We ran AM05 on PbCaFeNbO₆ (F-43m) (remark: not the ground state) and found that its total magnetic moment per atom is 0.48 μB/atom.

We ran r2SCAN on AgCo (R-3m) and found that its total magnetic moment per atom is 0.92 μB/atom.

When FeRu (Pm-3m) is calculated with LDA (remark: not the ground state), the total magnetic moment per atom is 1.29 μB/atom.

We ran PBEsol on HfMn6Ge6 (P6/mmm) and found that its total magnetic moment per atom is 0.86 μB/atom.

As measured, unstrained Fe0.25Co0.25Ni0.25Pt0.25 (alloy, Fm-3m) has a saturation moment per atom of 1.464 μB (magnetization isotherm at 50 K). We ran PBEsol on FeCoPtNi (Pmmm) (under biaxial strain of +1% in the (001) plane) and found that its total magnetic moment per atom is 1.42 μB/atom.

In experiments on Co (Fm-3m), the saturation moment per atom is 1.751 μB (fcc, extrapolated from measurements above the hcp-fcc transformation). We ran r2SCAN on beta-Co and found that its total magnetic moment per atom is 1.82 μB/atom.

When MnNiZn₂Te₄ (Pmm2) (under biaxial strain of +2% in the (001) plane) is calculated with PBEsol (remark: doubtful: the k-mesh, or the interpolation on it, may be too coarse), the total magnetic moment per atom is 0.41 μB/atom.

We ran LAK on CoNiRhAl (I-4m2) and found that its total magnetic moment per atom is 0.73 μB/atom.